Calculated properties

Formula & Symmetry & System & expt. & Method & Remark & Result \\
\hline
LuAgSSe & #12 & - & - & TM & - & hole eff. mass (directional harmonic avg.) 0.370 m_e \\
CsK5P2 & P3m1 & on the lattice of RbK5P2 & - & GGA-PBEsol & doubtful: the gap is so narrow that the bands may be inverted & hole eff. mass (directional harmonic avg.) 1.937 m_e \\
neon & #225 & - & Ne (Fm-3m): band gap = 21.58 eV (at an unstated temperature, by optical transmission, on a film) & HSE03 & - & calculated band gap E_g 14.4 eV \\
half-Heusler ZrPdPb & #216 & - & - & EAM (force field) & - & volume 26 A^3/atom \\
inverse Heusler Mn2CoGe & #216 & under uniaxial strain of +3.6% in the [110] direction & - & DFT-LDA & - & mean density of states in a window of roughly ±0.2 eV centred on E_F 0.833 states/eV per atom; average electron speed at the Fermi level 1.266 10⁵ m/s; near-E_F spin polarization 88.31 %; largest local spin magnetic moment μ_spin 2.471 Bohr magnetons \\
ordered PbHf0.5Ti0.5O3 & #123 & - & - & GGA-PBEsol & - & volume 13 A^3/atom \\
cubic strontium stannate & #221 & biaxial ε_∥ = -1.5%, (111) plane & - & AM05 & doubtful & hole eff. mass (directional harmonic avg.) 1.000 m_e \\
ZrAlNi6 & P4/mmm & on the lattice of ZrCoNi6 & - & HISS & - & calculated band gap E_g 0.0 eV \\
ordered Zn0.2Cd0.8Se0.4Te0.6 & #8 & - & - & r²SCAN & - & calculated density 5.632 g cm⁻³; ⟨d_NN⟩ 2.659 Å; cell parameter a 23.29 Å; unit-cell edge length b 4.440 Å; c-axis lattice parameter 6.243 Å; β angle of the conventional unit cell 105.4 ° \\
ordered Li0.5Na0.5IrO3 & #146 & - & - & MACE-MPA-0 (machine-learned potential) & - & lowest zone-center optical phonon frequency (negative if imaginary) 119.2 cm^-1 \\
BaTiO3 & Amm2 & +1.5% shear strain between [010] and [100] & - & rigid-ion Morse (force field) & doubtful & strain energy 1.175 meV atom⁻¹; τ 1.958 GPa \\
Ag3Al5 & #8 & biaxial ε_∥ = +1%, (001) plane & - & HSE & - & mean density of states in a window of roughly ±0.2 eV centred on E_F 0.247 states/eV per atom; strain energy 1.617 meV atom⁻¹; mean in-plane stress (negative in compression) 1.260 GPa \\
A15 Ta3Sn & - & under uniaxial strain of +3% in the [111] direction & - & OFR2 & - & mean density of states in a window of roughly ±0.2 eV centred on E_F 1.048 states/eV per atom \\
ordered LaCd0.5Zn0.5SbO & #115 & - & - & MACE-MPA-0 (machine-learned potential) & - & volume 22 A^3/atom \\
Nb2Sn3S10 & #12 & - & - & r2SCAN+D3(BJ) & - & volume 22 A^3/atom \\
CuTiNS & R-3m & at 16 GPa & - & HSE & - & calculated minimum direct energy gap 1.567 eV \\
Ga6AlP3As4 & Imm2 & - & - & vdW-DF2 & - & volume 24 A^3/atom \\
CO2 & P42/mnm & started as P41212 & CO2 (Pa-3): Poisson's ratio = 0.26 (80 K); CO2 (solid, Pa-3): Young's modulus = 13.12 GPa (80 K) & DFT-LDA & - & Voigt–Reuss–Hill shear modulus 7.02 GPa; VRH Young's modulus 18.20 GPa; energy difference ΔE with respect to the Pbcn phase -7.29 meV atom⁻¹; Voigt-Reuss-Hill Poisson ratio ν_VRH 0.296 \\
In4B3P7 & #44 & under 3 GPa pressure & - & PET-OMat-S (machine-learned potential) & - & volume 18 A^3/atom \\
In4Ga2Se5S & #156 & under uniaxial strain of +2.4% in the [1-100] direction & - & PET-MAD-S 1.6+D3(BJ) (machine-learned potential) & - & volume 27 A^3/atom \\
NbVO5 & #129 & +2% strain along [001], no Poisson relaxation & - & HSE & - & calculated band gap E_g 3.1 eV \\
hexagonal titanium diboride & - & - & band gap = 0 eV (a metal, no gap) & WC & - & calculated band gap E_g 0.0 eV \\
Ag3PSe4 & P-43m & - & - & GGA-PBEsol & - & calculated band gap E_g 0.0 eV \\
KFeSe2 & #15 & biaxial ε_∥ = -0.75%, (001) plane & - & HSE & - & total magnetic moment per atom 0.0 Bohr magnetons per atom \\